Simulation summary

N6 Ta3 Y1 (P21/m, no. 11); r²SCAN; r2SCAN phonon thermal conductivity in the a direction at 300 K from Boltzmann transport theory: 1.77 W m⁻¹ K⁻¹; κph(300 K) parallel to b from the Peierls–Boltzmann equation at the r²SCAN level: 4.78 W m⁻¹ K⁻¹; lattice thermal conductivity κL in the c direction at 300 K from the phonon BTE with the r2SCAN functional: 1.54 W m⁻¹ K⁻¹; κ-weighted median phonon MFP (r2SCAN, BTE, 300 K): 3.0 nm; direction-averaged phonon thermal conductivity of the isotopically pure crystal at 300 K from the Boltzmann transport equation with r2SCAN: 2.71 W m⁻¹ K⁻¹; Γ_4ph/Γ_total of heat-carrying phonons at 300 K (r2SCAN, BTE): 13.7 %
Sc2MoO6 (P42/mnm); r²SCAN; r2SCAN phonon thermal conductivity in the a direction at 300 K from Boltzmann transport theory: 7.03 W m⁻¹ K⁻¹; κph(300 K) parallel to b from the Peierls–Boltzmann equation at the r²SCAN level: 7.03 W m⁻¹ K⁻¹; lattice thermal conductivity κL in the c direction at 300 K from the phonon BTE with the r2SCAN functional: 7.31 W m⁻¹ K⁻¹; κ-weighted median phonon MFP (r2SCAN, BTE, 300 K): 14.6 nm; direction-averaged phonon thermal conductivity of the isotopically pure crystal at 300 K from the Boltzmann transport equation with r2SCAN: 7.19 W m⁻¹ K⁻¹; Γ_4ph/Γ_total of heat-carrying phonons at 300 K (r2SCAN, BTE): 12.1 %
Ba3 O7 Sn2 (I4/mmm, no. 139); r²SCAN; r2SCAN phonon thermal conductivity in the a direction at 300 K from Boltzmann transport theory: 6.30 W m⁻¹ K⁻¹; κph(300 K) parallel to b from the Peierls–Boltzmann equation at the r²SCAN level: 6.30 W m⁻¹ K⁻¹; lattice thermal conductivity κL in the c direction at 300 K from the phonon BTE with the r2SCAN functional: 3.35 W m⁻¹ K⁻¹; κ-weighted median phonon MFP (r2SCAN, BTE, 300 K): 35.0 nm; direction-averaged phonon thermal conductivity of the isotopically pure crystal at 300 K from the Boltzmann transport equation with r2SCAN: 5.34 W m⁻¹ K⁻¹; Γ_4ph/Γ_total of heat-carrying phonons at 300 K (r2SCAN, BTE): 8.6 %
Ga2 Ge1 Mg1 N4 (I-42m, no. 121); r²SCAN; r2SCAN phonon thermal conductivity in the a direction at 300 K from Boltzmann transport theory: 89.07 W m⁻¹ K⁻¹; κph(300 K) parallel to b from the Peierls–Boltzmann equation at the r²SCAN level: 89.07 W m⁻¹ K⁻¹; lattice thermal conductivity κL in the c direction at 300 K from the phonon BTE with the r2SCAN functional: 89.56 W m⁻¹ K⁻¹; κ-weighted median phonon MFP (r2SCAN, BTE, 300 K): 315.2 nm; direction-averaged phonon thermal conductivity of the isotopically pure crystal at 300 K from the Boltzmann transport equation with r2SCAN: 97.09 W m⁻¹ K⁻¹; Γ_4ph/Γ_total of heat-carrying phonons at 300 K (r2SCAN, BTE): 2.3 %
sodium monophosphide (P212121, no. 19); r²SCAN; r2SCAN phonon thermal conductivity in the a direction at 300 K from Boltzmann transport theory: 1.37 W m⁻¹ K⁻¹; κph(300 K) parallel to b from the Peierls–Boltzmann equation at the r²SCAN level: 0.89 W m⁻¹ K⁻¹; lattice thermal conductivity κL in the c direction at 300 K from the phonon BTE with the r2SCAN functional: 0.91 W m⁻¹ K⁻¹; κ-weighted median phonon MFP (r2SCAN, BTE, 300 K): 5.7 nm; direction-averaged phonon thermal conductivity of the isotopically pure crystal at 300 K from the Boltzmann transport equation with r2SCAN: 1.06 W m⁻¹ K⁻¹; Γ_4ph/Γ_total of heat-carrying phonons at 300 K (r2SCAN, BTE): 15.2 %
N2 Nb1 Y1 (P63/mmc, no. 194); r²SCAN (remark: without scattering by electrons); r2SCAN phonon thermal conductivity in the a direction at 300 K from Boltzmann transport theory: 96.28 W m⁻¹ K⁻¹; κph(300 K) parallel to b from the Peierls–Boltzmann equation at the r²SCAN level: 96.28 W m⁻¹ K⁻¹; lattice thermal conductivity κL in the c direction at 300 K from the phonon BTE with the r2SCAN functional: 58.78 W m⁻¹ K⁻¹; direction-averaged phonon thermal conductivity of the isotopically pure crystal at 300 K from the Boltzmann transport equation with r2SCAN: 83.81 W m⁻¹ K⁻¹; highest principal lattice thermal conductivity (LTC) at 300 K from an r2SCAN phonon BTE calculation: 96.28 W m⁻¹ K⁻¹
MoTeS (P-3m1); r2SCAN+D4; r2SCAN phonon thermal conductivity in the a direction at 300 K from Boltzmann transport theory: 43.10 W m⁻¹ K⁻¹; κph(300 K) parallel to b from the Peierls–Boltzmann equation at the r²SCAN level: 43.10 W m⁻¹ K⁻¹; lattice thermal conductivity κL in the c direction at 300 K from the phonon BTE with the r2SCAN functional: 1.47 W m⁻¹ K⁻¹; Γ_4ph/Γ_total of heat-carrying phonons at 300 K (r2SCAN, BTE): 2.0 %; κ-weighted median phonon MFP (r2SCAN, BTE, 300 K): 126.4 nm; direction-averaged phonon thermal conductivity of the isotopically pure crystal at 300 K from the Boltzmann transport equation with r2SCAN: 32.38 W m⁻¹ K⁻¹
bismuth antimonate (P-1, no. 2); r²SCAN; r2SCAN phonon thermal conductivity in the a direction at 300 K from Boltzmann transport theory: 2.80 W m⁻¹ K⁻¹; κph(300 K) parallel to b from the Peierls–Boltzmann equation at the r²SCAN level: 2.99 W m⁻¹ K⁻¹; lattice thermal conductivity κL in the c direction at 300 K from the phonon BTE with the r2SCAN functional: 2.41 W m⁻¹ K⁻¹; κ-weighted median phonon MFP (r2SCAN, BTE, 300 K): 34.6 nm; direction-averaged phonon thermal conductivity of the isotopically pure crystal at 300 K from the Boltzmann transport equation with r2SCAN: 2.70 W m⁻¹ K⁻¹; Γ_4ph/Γ_total of heat-carrying phonons at 300 K (r2SCAN, BTE): 8.8 %
HgGaSbTe (R3m); r²SCAN (remark: without scattering by electrons); r2SCAN phonon thermal conductivity in the a direction at 300 K from Boltzmann transport theory: 2.39 W m⁻¹ K⁻¹; κph(300 K) parallel to b from the Peierls–Boltzmann equation at the r²SCAN level: 2.39 W m⁻¹ K⁻¹; lattice thermal conductivity κL in the c direction at 300 K from the phonon BTE with the r2SCAN functional: 1.44 W m⁻¹ K⁻¹; direction-averaged phonon thermal conductivity of the isotopically pure crystal at 300 K from the Boltzmann transport equation with r2SCAN: 2.09 W m⁻¹ K⁻¹; highest principal lattice thermal conductivity (LTC) at 300 K from an r2SCAN phonon BTE calculation: 2.39 W m⁻¹ K⁻¹
Ca6 O8 Zr1 (Fm-3m, no. 225); r²SCAN; r2SCAN phonon thermal conductivity in the a direction at 300 K from Boltzmann transport theory: 7.44 W m⁻¹ K⁻¹; κph(300 K) parallel to b from the Peierls–Boltzmann equation at the r²SCAN level: 7.44 W m⁻¹ K⁻¹; lattice thermal conductivity κL in the c direction at 300 K from the phonon BTE with the r2SCAN functional: 7.44 W m⁻¹ K⁻¹; κ-weighted median phonon MFP (r2SCAN, BTE, 300 K): 63.3 nm; direction-averaged phonon thermal conductivity of the isotopically pure crystal at 300 K from the Boltzmann transport equation with r2SCAN: 7.55 W m⁻¹ K⁻¹; Γ_4ph/Γ_total of heat-carrying phonons at 300 K (r2SCAN, BTE): 4.2 %
wurtzite-stannite Cu2CdGeS4 (Pmn21); r²SCAN; r2SCAN phonon thermal conductivity in the a direction at 300 K from Boltzmann transport theory: 4.91 W m⁻¹ K⁻¹; κph(300 K) parallel to b from the Peierls–Boltzmann equation at the r²SCAN level: 3.88 W m⁻¹ K⁻¹; lattice thermal conductivity κL in the c direction at 300 K from the phonon BTE with the r2SCAN functional: 4.77 W m⁻¹ K⁻¹; κ-weighted median phonon MFP (r2SCAN, BTE, 300 K): 147.5 nm; direction-averaged phonon thermal conductivity of the isotopically pure crystal at 300 K from the Boltzmann transport equation with r2SCAN: 4.58 W m⁻¹ K⁻¹; Γ_4ph/Γ_total of heat-carrying phonons at 300 K (r2SCAN, BTE): 16.0 %
Hg1 Mg2 Te4 Zn1 (I-42m, no. 121); r2SCAN+rVV10; r2SCAN phonon thermal conductivity in the a direction at 300 K from Boltzmann transport theory: 2.08 W m⁻¹ K⁻¹; κph(300 K) parallel to b from the Peierls–Boltzmann equation at the r²SCAN level: 2.08 W m⁻¹ K⁻¹; lattice thermal conductivity κL in the c direction at 300 K from the phonon BTE with the r2SCAN functional: 1.62 W m⁻¹ K⁻¹; κ-weighted median phonon MFP (r2SCAN, BTE, 300 K): 43.3 nm; direction-averaged phonon thermal conductivity of the isotopically pure crystal at 300 K from the Boltzmann transport equation with r2SCAN: 1.96 W m⁻¹ K⁻¹; Γ_4ph/Γ_total of heat-carrying phonons at 300 K (r2SCAN, BTE): 26.8 %
double perovskite Ba2ScTaO6 (Fm-3m); r²SCAN; r2SCAN phonon thermal conductivity in the a direction at 300 K from Boltzmann transport theory: 7.54 W m⁻¹ K⁻¹; κph(300 K) parallel to b from the Peierls–Boltzmann equation at the r²SCAN level: 7.54 W m⁻¹ K⁻¹; lattice thermal conductivity κL in the c direction at 300 K from the phonon BTE with the r2SCAN functional: 7.54 W m⁻¹ K⁻¹; κ-weighted median phonon MFP (r2SCAN, BTE, 300 K): 23.2 nm; direction-averaged phonon thermal conductivity of the isotopically pure crystal at 300 K from the Boltzmann transport equation with r2SCAN: 7.57 W m⁻¹ K⁻¹; Γ_4ph/Γ_total of heat-carrying phonons at 300 K (r2SCAN, BTE): 8.0 %
hexagonal gallium(II) sulfide; r2SCAN+rVV10; r2SCAN phonon thermal conductivity in the a direction at 300 K from Boltzmann transport theory: 40.82 W m⁻¹ K⁻¹; κph(300 K) parallel to b from the Peierls–Boltzmann equation at the r²SCAN level: 40.82 W m⁻¹ K⁻¹; lattice thermal conductivity κL in the c direction at 300 K from the phonon BTE with the r2SCAN functional: 3.04 W m⁻¹ K⁻¹; κ-weighted median phonon MFP (r2SCAN, BTE, 300 K): 144.8 nm; direction-averaged phonon thermal conductivity of the isotopically pure crystal at 300 K from the Boltzmann transport equation with r2SCAN: 30.29 W m⁻¹ K⁻¹; Γ_4ph/Γ_total of heat-carrying phonons at 300 K (r2SCAN, BTE): 11.0 % [observed: thermal conductivity 10 W/(m K) (single crystal, in the basal plane, 295 K, steady-state heat flow)]
chalcopyrite LiGaTe2 (I-42d); r²SCAN; r2SCAN phonon thermal conductivity in the a direction at 300 K from Boltzmann transport theory: 5.75 W m⁻¹ K⁻¹; κph(300 K) parallel to b from the Peierls–Boltzmann equation at the r²SCAN level: 5.75 W m⁻¹ K⁻¹; lattice thermal conductivity κL in the c direction at 300 K from the phonon BTE with the r2SCAN functional: 8.11 W m⁻¹ K⁻¹; κ-weighted median phonon MFP (r2SCAN, BTE, 300 K): 130.3 nm; direction-averaged phonon thermal conductivity of the isotopically pure crystal at 300 K from the Boltzmann transport equation with r2SCAN: 6.75 W m⁻¹ K⁻¹; Γ_4ph/Γ_total of heat-carrying phonons at 300 K (r2SCAN, BTE): 19.0 %
yttrium fluoride (P-3c1, no. 165); r²SCAN; r2SCAN phonon thermal conductivity in the a direction at 300 K from Boltzmann transport theory: 2.03 W m⁻¹ K⁻¹; κph(300 K) parallel to b from the Peierls–Boltzmann equation at the r²SCAN level: 2.03 W m⁻¹ K⁻¹; lattice thermal conductivity κL in the c direction at 300 K from the phonon BTE with the r2SCAN functional: 2.03 W m⁻¹ K⁻¹; κ-weighted median phonon MFP (r2SCAN, BTE, 300 K): 6.3 nm; direction-averaged phonon thermal conductivity of the isotopically pure crystal at 300 K from the Boltzmann transport equation with r2SCAN: 2.03 W m⁻¹ K⁻¹; Γ_4ph/Γ_total of heat-carrying phonons at 300 K (r2SCAN, BTE): 13.1 %
BaCa2(AsO4)2 (R-3); r²SCAN; r2SCAN phonon thermal conductivity in the a direction at 300 K from Boltzmann transport theory: 1.88 W m⁻¹ K⁻¹; κph(300 K) parallel to b from the Peierls–Boltzmann equation at the r²SCAN level: 1.88 W m⁻¹ K⁻¹; lattice thermal conductivity κL in the c direction at 300 K from the phonon BTE with the r2SCAN functional: 2.21 W m⁻¹ K⁻¹; κ-weighted median phonon MFP (r2SCAN, BTE, 300 K): 6.9 nm; direction-averaged phonon thermal conductivity of the isotopically pure crystal at 300 K from the Boltzmann transport equation with r2SCAN: 2.00 W m⁻¹ K⁻¹; Γ_4ph/Γ_total of heat-carrying phonons at 300 K (r2SCAN, BTE): 13.4 %
Ba2TeI2 (P-3m1); r2SCAN+rVV10; r2SCAN phonon thermal conductivity in the a direction at 300 K from Boltzmann transport theory: 1.11 W m⁻¹ K⁻¹; κph(300 K) parallel to b from the Peierls–Boltzmann equation at the r²SCAN level: 1.11 W m⁻¹ K⁻¹; lattice thermal conductivity κL in the c direction at 300 K from the phonon BTE with the r2SCAN functional: 0.67 W m⁻¹ K⁻¹; κ-weighted median phonon MFP (r2SCAN, BTE, 300 K): 11.8 nm; direction-averaged phonon thermal conductivity of the isotopically pure crystal at 300 K from the Boltzmann transport equation with r2SCAN: 0.96 W m⁻¹ K⁻¹; Γ_4ph/Γ_total of heat-carrying phonons at 300 K (r2SCAN, BTE): 11.8 %
ikunolite (Bi4S3) (R-3m, no. 166); r2SCAN+rVV10 (remark: without scattering by electrons; metallic, and in good metals electrons carry most of the heat; the lattice part leaves out scattering by electrons, so may be too high); r2SCAN phonon thermal conductivity in the a direction at 300 K from Boltzmann transport theory: 2.10 W m⁻¹ K⁻¹; κph(300 K) parallel to b from the Peierls–Boltzmann equation at the r²SCAN level: 2.10 W m⁻¹ K⁻¹; lattice thermal conductivity κL in the c direction at 300 K from the phonon BTE with the r2SCAN functional: 0.53 W m⁻¹ K⁻¹; direction-averaged phonon thermal conductivity of the isotopically pure crystal at 300 K from the Boltzmann transport equation with r2SCAN: 1.58 W m⁻¹ K⁻¹; highest principal lattice thermal conductivity (LTC) at 300 K from an r2SCAN phonon BTE calculation: 2.10 W m⁻¹ K⁻¹
Al1 Cd1 Cu1 Te3 (Cm, no. 8); r²SCAN; r2SCAN phonon thermal conductivity in the a direction at 300 K from Boltzmann transport theory: 4.90 W m⁻¹ K⁻¹; κph(300 K) parallel to b from the Peierls–Boltzmann equation at the r²SCAN level: 6.25 W m⁻¹ K⁻¹; lattice thermal conductivity κL in the c direction at 300 K from the phonon BTE with the r2SCAN functional: 5.06 W m⁻¹ K⁻¹; κ-weighted median phonon MFP (r2SCAN, BTE, 300 K): 131.1 nm; direction-averaged phonon thermal conductivity of the isotopically pure crystal at 300 K from the Boltzmann transport equation with r2SCAN: 5.50 W m⁻¹ K⁻¹; Γ_4ph/Γ_total of heat-carrying phonons at 300 K (r2SCAN, BTE): 16.0 %
BaAu2S2 (I41/amd); r2SCAN+rVV10; r2SCAN phonon thermal conductivity in the a direction at 300 K from Boltzmann transport theory: 1.78 W m⁻¹ K⁻¹; κph(300 K) parallel to b from the Peierls–Boltzmann equation at the r²SCAN level: 1.78 W m⁻¹ K⁻¹; lattice thermal conductivity κL in the c direction at 300 K from the phonon BTE with the r2SCAN functional: 0.93 W m⁻¹ K⁻¹; κ-weighted median phonon MFP (r2SCAN, BTE, 300 K): 9.0 nm; direction-averaged phonon thermal conductivity of the isotopically pure crystal at 300 K from the Boltzmann transport equation with r2SCAN: 1.50 W m⁻¹ K⁻¹; Γ_4ph/Γ_total of heat-carrying phonons at 300 K (r2SCAN, BTE): 21.4 %
Ba1 Cu1 Si1 Te3 (Pc, no. 7); r²SCAN; r2SCAN phonon thermal conductivity in the a direction at 300 K from Boltzmann transport theory: 0.35 W m⁻¹ K⁻¹; κph(300 K) parallel to b from the Peierls–Boltzmann equation at the r²SCAN level: 0.33 W m⁻¹ K⁻¹; lattice thermal conductivity κL in the c direction at 300 K from the phonon BTE with the r2SCAN functional: 0.32 W m⁻¹ K⁻¹; κ-weighted median phonon MFP (r2SCAN, BTE, 300 K): 15.2 nm; direction-averaged phonon thermal conductivity of the isotopically pure crystal at 300 K from the Boltzmann transport equation with r2SCAN: 0.34 W m⁻¹ K⁻¹; Γ_4ph/Γ_total of heat-carrying phonons at 300 K (r2SCAN, BTE): 14.0 %
Ir1 Na4 O4 (I4/m, no. 87); r²SCAN (remark: without scattering by spins); r2SCAN phonon thermal conductivity in the a direction at 300 K from Boltzmann transport theory: 4.83 W m⁻¹ K⁻¹; κph(300 K) parallel to b from the Peierls–Boltzmann equation at the r²SCAN level: 4.83 W m⁻¹ K⁻¹; lattice thermal conductivity κL in the c direction at 300 K from the phonon BTE with the r2SCAN functional: 4.16 W m⁻¹ K⁻¹; direction-averaged phonon thermal conductivity of the isotopically pure crystal at 300 K from the Boltzmann transport equation with r2SCAN: 4.61 W m⁻¹ K⁻¹; highest principal lattice thermal conductivity (LTC) at 300 K from an r2SCAN phonon BTE calculation: 4.83 W m⁻¹ K⁻¹
As1 In1 Mg2 N4 (Pmn21, no. 31); r²SCAN; r2SCAN phonon thermal conductivity in the a direction at 300 K from Boltzmann transport theory: 40.03 W m⁻¹ K⁻¹; κph(300 K) parallel to b from the Peierls–Boltzmann equation at the r²SCAN level: 30.63 W m⁻¹ K⁻¹; lattice thermal conductivity κL in the c direction at 300 K from the phonon BTE with the r2SCAN functional: 40.35 W m⁻¹ K⁻¹; κ-weighted median phonon MFP (r2SCAN, BTE, 300 K): 432.1 nm; direction-averaged phonon thermal conductivity of the isotopically pure crystal at 300 K from the Boltzmann transport equation with r2SCAN: 37.56 W m⁻¹ K⁻¹; Γ_4ph/Γ_total of heat-carrying phonons at 300 K (r2SCAN, BTE): 2.3 %